Calculated properties

Compound, Symmetry, experiment, Method, Remark, V/N [Å³ per atom]
Al₂InSc₂N₅, No. 44, -, DFT-HSE06, -, 10.4
Pt₅Co₃, No. 123, -, DFT-PBEsol, -, 13.5
NaH3Si2O6, Fdd2, volume 10.89 Å³/atom (diffraction), DFT-r2SCAN, -, 10.8
Bi₅Ba, No. 71, -, SevenNet-0 (machine-learned potential), doubtful: it relaxed to a cell whose proportions differ from the given one's by over 8%, 36.7
Cd₂SiGeO₆, No. 146, -, MACE-MPA-0 (machine-learned potential), -, 11.3
Co4Pt6Ni2CuAu3, P1, -, MACE-MPA-0 (machine-learned potential), -, 14.3
LaAg2CdIn, P4/mmm, -, DFT-PBEsol, -, 23.6
VMgI₄, No. 10, -, rVV10, -, 33.4